First-principles data

Compound; Symmetry; Case; Functional; Result; expt.
W3MoSe4Te4; Pmm2, no. 25; -3% uniaxial strain along [001], other dimensions held; PBE+D3(BJ); "strain energy 11.04 meV per atom; uniaxial normal stress (compression negative) -5.337 GPa"; -
La3Tl; Pm-3m, no. 221; -; SevenNet-l3i5 (machine-learned potential); atomic volume 32.9 A^3/atom; volume 32.39 Å³/atom (diffraction)
α-zirconium monosilicide; -; -; r²SCAN; "DOS within ~0.2 eV of EF 0.237 states/eV per atom; GH 99.16 GPa; aggregate Young's modulus Y (VRH) 243.5 GPa; ν (Hill average) 0.228; longitudinal wave velocity of the polycrystalline aggregate 7.082 km s⁻¹; speed of sound (shear waves, polycrystal) 4.204 km s⁻¹"; -
SiGe; P-3m1, no. 164; +1.2% biaxial strain in the (0001) plane; PBEsol; "unit-cell parameter a 3.963 Å; unit cell dimension c 12.87 Å; calculated density 3.822 g/cm^3; average nearest-neighbor distance 2.402 Å; d_min(Ge–first shell) 2.422 Å; maximum distance from Ge to its first-shell neighbors 2.470 Å"; -
gamma-trilithium phosphate; -; -; LDA; atomic volume 9.5 A^3/atom; volume 9.85 Å³/atom (diffraction)
Pt2Co2GeSi3; Pm, no. 6; -; PET-OMat-S (machine-learned potential); "GH 73.43 GPa; aggregate Young's modulus Y (VRH) 192.7 GPa; ν (Hill average) 0.312; longitudinal wave velocity of the polycrystalline aggregate 5.196 km s⁻¹; speed of sound (shear waves, polycrystal) 2.714 km s⁻¹; ΘD (elastic) 376.5 K"; -
half-Heusler ScPtSb; F-43m, no. 216; -; HSEsol; calculated VBM–CBM gap 0.97 eV; -
tetragonal La4310; -; -0.8% biaxial strain in the (001) plane; PBEsol; atomic volume 11.5 A^3/atom; unstrained La4Ni3O10 (Cmce): volume 12.16 Å³/atom (diffraction)